crystal  space group  case  method  remark  result  experiment
W3IrC2  P-6m2  -  DFT (r2SCAN)  -  density 17.72 g/cm³; energy above competing phases 48 meV/atom; cohesive energy 7.88 eV/atom; states at Fermi level 0.24 per eV per atom  -
Ag5Au2In5(SO4)12  P-1  (1-10) surface  DFT (r2SCAN)  perhaps lowered by a distortion  surface energy 0.6 J/m2  -
Hf3O4(CO4)  I-42m  -  DFT (r2SCAN)  -  formation energy -3.0 eV/atom  -
lithium mercury tin fluoride (Li2HgSn2F12)  R-3  -  r²SCAN+rVV10  -  bulk modulus 56 GPa  -
iridium gallium germanide (Ir2Ga2Ge)  P-3m1  -  DFT (r2SCAN)  -  volume 16 Å³/atom  -
GaTeCl  Pnma  -  DD-r²SCANH with spin-orbit coupling  -  excess of the least direct gap over the band gap by DD-r2SCANH 0.16 eV  -
Zn12As7Te2  C2/m  Zn self-interstitial (Zn_i)  DFT (r2SCAN)  -  binding energy of one added Zn atom 0.14 eV; voltage for one added Zn atom 0.07 V; volume that one added Zn atom takes up 24.9 Å³; change of the cell's net moment with one Zn atom added 0.00 μB  -
PbSbF7  P-1  -  DFT (r2SCAN)  -  density 6.06 g/cm³; energy above competing phases -27 meV/atom; cohesive energy 3.85 eV/atom  -
tantalum silver aluminum carbide (Ta4Ag3Al4C2)  P-3m1  (0001)-oriented surface  DFT (r2SCAN)  on (0001), next to Ag  barrier to splitting gaseous H2O in r2SCAN 1.22 eV; barrier to splitting adsorbed H2O in r2SCAN 1.51 eV; transition-state energy for splitting H2O in r2SCAN 1.22 eV; energy of H2O's fragments side by side in r2SCAN 0.57 eV  -
tungsten nitride (WN)  P63/mmc  -  DFT (r2SCAN)  -  bulk modulus 407 GPa  WN (P-6m2): bulk modulus 383 GPa
SrNi7Al8  R-3m  (0001) surface, no spin  DFT (r2SCAN)  -  surface energy 0.9 J/m2  -
bismuth zinc tantalum oxide (BiZn2Ta3O12)  P-421m  -  DFT (r2SCAN)  -  formation energy -2.3 eV/atom  -